Computed values

θ-TaN in #187; DFT (PBEsol); volume per atom: 10.6 Å3/atom [lab value: volume = 10.78 Å³/atom (diffraction)]
hexagonal SrInSn intermetallic in #194; DFT (PBEsol); volume per atom: 30.4 Å3/atom
rock-salt VH in Fm-3m; DFT (PBEsol); volume per atom: 7.4 Å3/atom
orthorhombic ordered Ta0.25Nb0.75C in #65; DFT (PBE); volume per atom: 11.3 Å3/atom
Ni6MnO8 in R-3m, +1% biaxial strain in the (0001) plane; PET-OMat-S (machine-learned potential); volume per atom: 10.1 Å3/atom [lab value: unstrained Ni6MnO8 (Fm-3m): volume = 9.60 Å³/atom (diffraction)]
rhombohedral ordered Al0.5In0.5GaS3 in #146, +3% uniaxial deformation along [11-20]; SevenNet-l3i5+D3(BJ) (machine-learned potential); volume per atom: 19.1 Å3/atom
cubic TiSrO3, -1.6% uniaxial deformation along [111]; DFT (PBE); volume per atom: 12.1 Å3/atom [lab value: unstrained TiSrO3 (Pm-3m): volume = 11.91 Å³/atom (diffraction)]
rhombohedral ordered Na0.5Li0.5NbSe3 in #155; MACE-MPA-0 (machine-learned potential); volume per atom: 24.2 Å3/atom
rhombohedral ordered Ba0.5Sr0.5O in #166, (11-20)-plane biaxial strain: -1.2%; AM05; volume per atom: 18.8 Å3/atom
Nb2CAs MAX phase, (0001)-plane biaxial strain: -1.2%; r2SCAN meta-GGA; volume per atom: 14.2 Å3/atom
orthorhombic ordered GeZr0.5Ti0.5O3 in #25, at a pressure of 6 GPa; DFT (PBEsol); volume per atom: 12.3 Å3/atom
tetragonal BaPd2Bi2 intermetallic in #123; rev-vdW-DF2; volume per atom: 28.8 Å3/atom
tetragonal Cd2HfSnO6 (cadmium hafnium tin oxide) in #123; DFT (PBE); volume per atom: 13.6 Å3/atom
tetragonal AlBN2 in #115; MACE-MPA-0 (machine-learned potential); volume per atom: 8.1 Å3/atom
hexagonal ordered K0.5Li0.5Te in #194, at a pressure of 1.5 GPa; PET-OMAD-S (machine-learned potential); volume per atom: 31.4 Å3/atom
orthorhombic Zr2Hf3CN4 in #71; DFT (PBEsol); volume per atom: 11.7 Å3/atom